crystal	symmetry	case	theory	remark	top optical phonon [cm⁻¹]	measured
ordered PdSeI0.5Br1.5	Pm	same cell size and shape as Pd2Te2IBr3	r2SCAN+rVV10	without LO-TO splitting	234	-
SrIrZn	P-6m2	-	PET-OMat-S (machine-learned potential)	without LO-TO splitting	222	-
Ba2CrTeO6	Fm-3m	-	hybrid DFT (HSE06)	without LO-TO splitting	550	-
NiFe5	P2/m	-	EAM (force field)	without LO-TO splitting	281	-
Sn2GeSi9	P3m1	uniaxial [0001] strain of +1.2%	DFT (PBEsol)	without LO-TO splitting	466	-
TlInRuH6	P312	-	MACE-MPA-0 (machine-learned potential)	without LO-TO splitting	1844	-
delafossite LaCuO2	-	+1.2% (0001) biaxial strain	hybrid DFT (HSE06)	without LO-TO splitting	641	unstrained LaCuO2 (3-layer polytype, R-3m): highest zone-centre phonon = 652 cm⁻¹ (powder, Raman)
Mg2Cd4SeTe5	P3m1	-	GAM	without LO-TO splitting	264	-